{"formula": "TaWCN", "sg": "P-6", "xc": "vdW-DF2", "D(E) averaged from about 0.4 eV below to about 0.4 eV above E_F [states/eV per atom]": 0.157}
{"formula": "ordered HfS1.2Se0.8", "sg": "Cm", "case": "under biaxial strain of -2% in the (001) plane", "xc": "PBE+D3(BJ)", "longest Hf bond length in the first coordination shell [Å]": 2.657, "ε_⊥ (normal to the (001) plane) [%]": 0.744}
{"formula": "Ir2Pd2GeSi3", "sg": "Pm", "xc": "PET-OMat-S (machine-learned potential)", "shear modulus (VRH average) [GPa]": 71.58, "Young's modulus E in the Hill approximation [GPa]": 187.2}
{"formula": "ZrNbCN", "sg": "P4/mmm", "case": "(001)-plane biaxial strain: +3.6%, cell clamped out of plane", "xc": "DFT (PBEsol)", "mean nearest-neighbour (NN) spacing [Å]": 2.267, "shortest N–neighbor distance in the first coordination shell [Å]": 2.267, "longest N bond length in the first coordination shell [Å]": 2.326}
{"formula": "TiSi2-type titanium digermanide", "xc": "r2SCAN meta-GGA", "E_f [eV per atom]": -0.40}
{"formula": "iron(II) telluride (FeTe)", "sg": "P63/mmc", "case": "in the unit cell of MnTe", "xc": "AM05", "D(E) averaged from about 0.2 eV below to about 0.2 eV above E_F [states/eV per atom]": 1.873, "maximum site-projected spin moment [μ_B]": 3.091, "measured": "unstrained FeTe (P4/nmm): ordered moment = 2 μB (for Fe)"}
{"formula": "rhombohedral Sb", "sg": "R-3m", "case": "at 4 GPa", "xc": "PET-OMAD-S (machine-learned potential)", "cell volume per atom [Å³/atom]": 27.4, "measured": "Sb (R-3m) at ambient pressure: volume = 29.99 Å³/atom (78 K, diffraction)"}
{"formula": "Sc4In2GaAlN8", "sg": "Cm", "case": "[010] axis strained uniaxially by +1.5%", "xc": "DFT (PBEsol)", "length of lattice vector a [Å]": 20.36, "lattice parameter b [Å]": 3.201, "c-axis lattice parameter [Å]": 5.454, "ρ [g/cm³]": 5.796, "mean nearest-neighbour (NN) spacing [Å]": 2.163, "shortest N–neighbor distance in the first coordination shell [Å]": 2.077}
{"formula": "rock-salt sodium bromide", "sg": "Fm-3m", "xc": "PBE+D3(BJ)", "ε_s": 6.1, "measured": "static permittivity = 5.99 (at 2 MHz)"}
{"formula": "Si6Ge5Sn", "sg": "P3m1", "xc": "r2SCAN meta-GGA", "electron effective mass m* [mₑ]": 0.28}
{"formula": "ZrTiWSi6", "sg": "P2", "case": "under biaxial strain of -1.5% in the (001) plane", "xc": "r2SCAN meta-GGA", "D(E) averaged from about 0.2 eV below to about 0.2 eV above E_F [states/eV per atom]": 0.228, "energy relative to the unstrained structure [meV per atom]": 8.977, "mean biaxial stress (tension positive) [GPa]": -6.764}
{"formula": "1T-nickel ditelluride", "case": "under biaxial strain of +1.5% in the (10-10) plane", "xc": "PBE+D3(BJ)", "D(E) averaged from about 0.2 eV below to about 0.2 eV above E_F [states/eV per atom]": 0.550, "mean Fermi speed [10⁵ m/s]": 5.998, "energy relative to the unstrained structure [meV per atom]": 3.333, "mean biaxial stress (tension positive) [GPa]": 1.648}
{"formula": "zirconium orthosilicate (ZrSiO4)", "sg": "P2/c", "xc": "DFT (PBEsol)", "E_f [eV per atom]": -2.97, "measured": "ZrSiO4 (zircon, I41/amd): formation enthalpy = -2023.8 kJ/mol (298 K)"}
{"formula": "ZrCl4", "sg": "P2/c", "case": "-3.6% biaxial strain in the (001) plane", "xc": "PBE+D3(BJ)", "lowest optical phonon frequency at Γ (imaginary shown as negative) [cm^-1]": 51.89, "orientationally averaged electronic relative permittivity ε_r,∞": 3.531, "zero-frequency electronic refractive index (directional average)": 1.879}
{"formula": "MoSSe", "sg": "Cm", "xc": "GFN1-xTB (tight binding)", "remark": "doubtful: it relaxed to a cell whose proportions differ from the given one's by over 8%", "calculated band gap [eV]": 0.81, "measured": "MoSSe (P3m1): optical gap = 1.68 eV (film, 1 layer, photoluminescence)"}
{"formula": "Sc2PCl2I", "case": "isolated sheet", "xc": "HSEsol", "calculated E_g (direct) [eV]": 1.820}